{"formula": "UNCl (uranium nitride chloride)", "sg": "#129", "xc": "DFT (r2SCAN)", "average volume per atom [Å³/atom]": 18.1, "observed": "volume 17.97 Å³/atom (diffraction)"}
{"formula": "MgZnO2", "sg": "P3m1", "xc": "DFT (r2SCAN)", "average volume per atom [Å³/atom]": 10.7}
{"formula": "RbSr(CO3)F", "sg": "#187", "xc": "DFT (r2SCAN)", "average volume per atom [Å³/atom]": 16.6, "observed": "volume 16.65 Å³/atom (293 K, diffraction)"}
{"formula": "BaMgSbF", "sg": "#129", "xc": "r2SCAN+rVV10", "average volume per atom [Å³/atom]": 25.6}
{"formula": "GdNbO4 (gadolinium orthoniobate)", "sg": "#13", "xc": "DFT (r2SCAN)", "average volume per atom [Å³/atom]": 12.6}
{"formula": "Mg2SeS", "sg": "#122", "xc": "DFT (r2SCAN)", "average volume per atom [Å³/atom]": 24.4}
{"formula": "C12H8O14Sr2", "sg": "#2", "xc": "r2SCAN+rVV10", "average volume per atom [Å³/atom]": 10.7, "observed": "volume 11.08 Å³/atom (295 K, diffraction)"}
{"formula": "BaCe2CoS5", "sg": "#140", "xc": "DFT (r2SCAN)", "average volume per atom [Å³/atom]": 23.4, "observed": "volume 23.47 Å³/atom (diffraction)"}
{"formula": "InNb3O9", "sg": "P21", "xc": "DFT (r2SCAN)", "average volume per atom [Å³/atom]": 12.1}
{"formula": "InSb (indium monoantimonide)", "xc": "r2SCAN+rVV10", "average volume per atom [Å³/atom]": 34.7, "observed": "volume 33.98 Å³/atom (diffraction)"}
{"formula": "euclase (BeAlSiO4(OH))", "xc": "DFT (r2SCAN)", "average volume per atom [Å³/atom]": 8.7, "observed": "volume 8.67 Å³/atom (diffraction)"}
{"formula": "Sm2O2(CN2)", "sg": "#164", "xc": "DFT (r2SCAN)", "average volume per atom [Å³/atom]": 15.0}
{"formula": "CaNb3O6", "sg": "#71", "xc": "DFT (r2SCAN)", "average volume per atom [Å³/atom]": 12.2}
{"formula": "Ca2InN", "sg": "Cmcm", "xc": "DFT (r2SCAN)", "average volume per atom [Å³/atom]": 22.0, "observed": "volume 22.16 Å³/atom (diffraction)"}
{"formula": "Ba3Sc2S6", "sg": "#139", "xc": "r2SCAN+rVV10", "average volume per atom [Å³/atom]": 27.4}
{"formula": "Ca3Hf2ZrN6", "sg": "#12", "xc": "DFT (r2SCAN)", "average volume per atom [Å³/atom]": 13.1}
{"formula": "alpha-dimagnesium tricarbide", "xc": "DFT (r2SCAN)", "average volume per atom [Å³/atom]": 12.5}
{"formula": "MgPd3O6", "sg": "Cmmm", "xc": "DFT (r2SCAN)", "average volume per atom [Å³/atom]": 11.0}
{"formula": "La2Zn2SbAsO2", "sg": "#99", "xc": "DFT (r2SCAN)", "average volume per atom [Å³/atom]": 20.2}
{"formula": "Cu2HgGeSeS3", "sg": "#8", "xc": "DFT (r2SCAN)", "average volume per atom [Å³/atom]": 20.7}
{"formula": "Ba3CaS4", "sg": "#65", "xc": "r2SCAN+rVV10", "average volume per atom [Å³/atom]": 30.2}
{"formula": "Sn2Sb2Te4S", "sg": "#164", "xc": "r2SCAN+rVV10", "average volume per atom [Å³/atom]": 30.6}
{"formula": "cubic CsCdCl3", "sg": "Pm-3m", "xc": "r2SCAN+rVV10", "average volume per atom [Å³/atom]": 28.4, "observed": "volume 28.12 Å³/atom (diffraction)"}
{"formula": "LaAlH6", "sg": "R-3m", "xc": "DFT (r2SCAN)", "average volume per atom [Å³/atom]": 9.7}
{"formula": "Cu2MgSnTe4", "sg": "#82", "xc": "r2SCAN+rVV10", "average volume per atom [Å³/atom]": 29.5}
{"formula": "ZrRuGe", "sg": "#46", "xc": "DFT (r2SCAN)", "average volume per atom [Å³/atom]": 16.5}
{"formula": "ZnGaPS", "sg": "R3m", "xc": "DFT (r2SCAN)", "average volume per atom [Å³/atom]": 20.0}
{"formula": "ThTe (thorium monotelluride)", "sg": "#221", "xc": "r2SCAN+rVV10", "average volume per atom [Å³/atom]": 28.4, "observed": "volume 28.27 Å³/atom (diffraction)"}
{"formula": "Ga4V2O9", "sg": "#165", "xc": "r2SCAN+U", "average volume per atom [Å³/atom]": 9.9}
{"formula": "Ag2Se (disilver selenide)", "sg": "#62", "xc": "DFT (r2SCAN)", "average volume per atom [Å³/atom]": 20.4, "observed": "Ag2Se (P212121): volume 19.80 Å³/atom (diffraction)"}
{"formula": "GaCrV3Se8", "sg": "#160", "xc": "DFT (r2SCAN)", "average volume per atom [Å³/atom]": 21.3}
{"formula": "FeVSe4", "sg": "#8", "xc": "r2SCAN+rVV10", "average volume per atom [Å³/atom]": 19.6}